When CrI2 [Cmc21] is calculated with DFT-LDA (remark: doubtful), the calculated electronic band gap is 0.00 eV.
We ran HSE06@PBE on the (101) surface of ZrO2 [P42/nmc] (11.8 Å film) and found that its calculated electronic band gap is 5.73 eV. When bulk ZrO2 (tetragonal, P42/nmc) is measured, the band gap is 5.8 eV.
When AlInSe2 [P1] is calculated with GW (G0W0@PBEsol), the calculated electronic band gap is 2.24 eV.
When Ge4Si [C2/m, monoclinic] is calculated with HSE06@PBE, the calculated electronic band gap is 0.88 eV. Experimentally, Ge0.8Si0.2 (diamond, random alloy, Fd-3m) has a band gap of 0.85 eV (300 K).
When the SnCd2Te3 (1 0 0) surface [I4/mmm, tetragonal] (d_slab = 6.6 Å) is calculated with DFT-LDA, the calculated electronic band gap is 0.00 eV.
We ran HSE06@PBE on a sheet of LaOBiS2 [P4/nmm] (2 layers) and found that its calculated electronic band gap is 1.01 eV. As measured, bulk LaOBiS2 (tetragonal layered, CeOBiS2 type, P4/nmm) has a band gap of 1.0 eV (powder, diffuse reflectance).
When a (10-11) slab of Li2ZrN2 (lithium zirconium nitride) [P-3m1, trigonal] (d_slab = 7.5 Å) is calculated with r²SCAN, the calculated electronic band gap is 1.31 eV.
When a two-dimensional (2D) nanosheet of SnPtS2Se2 [P2/m, monoclinic] (1-layer) is calculated with HSE06@PBE, the calculated electronic band gap is 2.02 eV.